{"compound": "FeLiO₂", "space_group": "I-42d, No. 122", "method": "r2SCAN+U", "largest atomic magnetic moment [Bohr magnetons]": 3.70, "volume magnetization μ_0M [T]": 0.00, "lowest energy among non-FM spin configurations, referenced to FM [meV per magnetic atom]": -277.4, "observed": "FeLiO2 (tetragonal, I41/amd): ordered moment = 4.5 μB (for Fe, 77 K)"}
{"compound": "Au₃LiNa₄O₄", "space_group": "Pmn2₁, No. 31", "method": "r2SCANh", "calculated direct band gap [eV]": 2.78, "ρ [g/cm3]": 6.38}
{"compound": "Ni₃K₂F₉", "space_group": "P-3m1, No. 164", "method": "r²SCAN", "ρ [g/cm3]": 3.90, "energy of cohesion [eV per atom]": 4.12, "DOS at E_F [per eV per atom]": 1.052}
{"compound": "U₂AsS", "space_group": "R-3m, No. 166", "method": "r²SCAN", "ρ [g/cm3]": 10.25, "decomposition energy ΔE_d (compound minus competing phases) [meV per atom]": 5, "energy of cohesion [eV per atom]": 5.67, "DOS at E_F [per eV per atom]": 0.58}
{"compound": "gamma-WAg₂O₄", "method": "r2SCAN+rVV10", "magnetic moment [μB per atom]": 0.00}
{"compound": "ReLi₂I₆", "space_group": "R32, No. 155", "method": "r2SCAN+rVV10", "cell volume per atom [A^3/atom]": 33.1}
{"compound": "LiNiFeV2O8", "space_group": "Cm", "method": "r2SCAN+U", "magnetic moment [μB per atom]": 0.00}
{"compound": "La₃S₃Cl", "space_group": "R3c, No. 161", "method": "HSE06", "calculated band gap [eV]": 0.00}
{"compound": "LiCoC₂N₄", "space_group": "Pnnm, No. 58", "method": "HSE06", "calculated direct band gap [eV]": 3.10}
{"compound": "Ni₆Mg₂BH", "space_group": "P4/mmm, No. 123", "method": "r²SCAN", "calculated band gap [eV]": 0.00}
{"compound": "ZnHfO3", "space_group": "R3c", "method": "HSE06", "calculated band gap [eV]": 5.38}
{"compound": "HfBaSiO₅", "space_group": "P-1, No. 2", "method": "r²SCAN", "magnetic moment [μB per atom]": 0.00}
{"compound": "Ni₃Ti", "space_group": "I4/mmm, No. 139", "method": "r²SCAN", "magnetic moment [μB per atom]": 0.04}
{"compound": "Cd₄Pt₂K", "space_group": "P4/mmm, No. 123", "method": "r²SCAN", "E_form [eV per atom]": -0.20}
{"compound": "Bi₂AuTm₆", "space_group": "P-62m, No. 189", "method": "r²SCAN", "ρ [g/cm3]": 11.04, "decomposition energy ΔE_d (compound minus competing phases) [meV per atom]": 21, "DOS at E_F [per eV per atom]": 0.77}
{"compound": "Sr4Fe2Te4I5", "space_group": "I4/m", "method": "r2SCAN+rVV10", "cell volume per atom [A^3/atom]": 35.1}
{"compound": "CdPb₂O₂Cl₂", "space_group": "C2/m, No. 12", "method": "HSE06", "calculated band gap [eV]": 3.35}
{"compound": "βII-VLi₃O₄", "method": "G0W0 with spin-orbit coupling", "calculated band gap [eV]": 6.99, "observed": "optical gap = 3.87 eV (single crystal, UV-visible transmission edge)"}
{"compound": "Rb7Fe2F11", "space_group": "C2/c", "method": "r2SCAN+U", "calculated band gap [eV]": 2.89}
{"compound": "LaPtSb", "space_group": "P63mc", "method": "r2SCAN+rVV10", "ρ [g/cm3]": 9.62, "decomposition energy ΔE_d (compound minus competing phases) [meV per atom]": 45, "energy of cohesion [eV per atom]": 5.66, "DOS at E_F [per eV per atom]": 0.07}
{"compound": "Sc₃GeO", "space_group": "Pm-3m, No. 221", "method": "PBE", "E_form [eV per atom]": -1.50}
{"compound": "TiGaF₆", "space_group": "P-1, No. 2", "method": "r2SCAN+U", "E_form [eV per atom]": -3.30}
{"compound": "Cs₂SiTeO₆", "space_group": "P-31c, No. 163", "method": "r2SCAN+rVV10", "ρ [g/cm3]": 4.59, "energy of cohesion [eV per atom]": 4.52}
{"compound": "MnSrAsH", "space_group": "P4/nmm, No. 129", "method": "r²SCAN", "E_form [eV per atom]": -0.90}